GaAl3AsSb3 [R3m, rhombohedral] by PBEsol → energy of formation -0.17 eV/atom
Pt2S2SeTe [P3m1] by rVV10 → lowest optical phonon at the zone centre (negative if imaginary) 32.18 cm⁻¹
Cs2TaOCl5 [I4mm, tetragonal] by LDA → mean electron mass 1.56 m_e
CaZn7O8 [P3m1, trigonal] by HSE06 → calculated band gap 2.82 eV
lanthanum sesquiselenide [P-3m1, trigonal] by PBEsol → lowest optical phonon at the zone centre (negative if imaginary) 67.97 cm⁻¹, mean electronic relative permittivity 8.502, long-wavelength refractive index (mean over directions) 2.916, birefringence (extraordinary less ordinary index) -0.013
ordered AgBr0.75I0.25 [I-42m, tetragonal] by TASK → hole mass (harmonic mean over directions) 0.721 m_e
ZrGeO4 [Cmmm], +1.5% biaxial strain in the (001) plane by WC → volume 11.3 Å³/atom; vs expt.: unstrained ZrGeO4 (I41/a): volume 10.41 Å³/atom (diffraction)
TaNb2Mo5 [I4/mmm] by MS0 → density of states within about 0.2 eV of the Fermi level 0.519 states/eV per atom
L12 NbRu3 [Pm-3m, cubic], +1% [001] uniaxial strain by LDA → volume 14.1 Å³/atom
Li2ZnGeS4 [I-42m] by HSE06 → volume 19.8 Å³/atom; vs expt.: Li2ZnGeS4 (Pc): volume 19.84 Å³/atom (296 K, diffraction)
RbAg2CuS2 [I4/mmm, tetragonal] by PBEsol+D3(BJ) → energy of formation -0.31 eV/atom
cubic cadmium(II) sulfide [F-43m, cubic], +1% [001] uniaxial strain by rVV10 → volume 26.3 Å³/atom; vs expt.: unstrained CdS (F-43m): volume 24.81 Å³/atom (diffraction)
WNb2Al [P4/mmm, tetragonal] by r2SCAN+SOC → energy of formation -0.14 eV/atom
YAuSe2 [C2/m, monoclinic] by evGW0@PBEsol → calculated band gap 2.59 eV
Hf2TiGeO8 [Cmmm] by PBEsol → lowest optical phonon at the zone centre (negative if imaginary) -72.02 cm⁻¹
ordered Cd0.25Zn0.75Te [P-4m2, tetragonal] by HSE12+SOC → calculated smallest direct gap 1.902 eV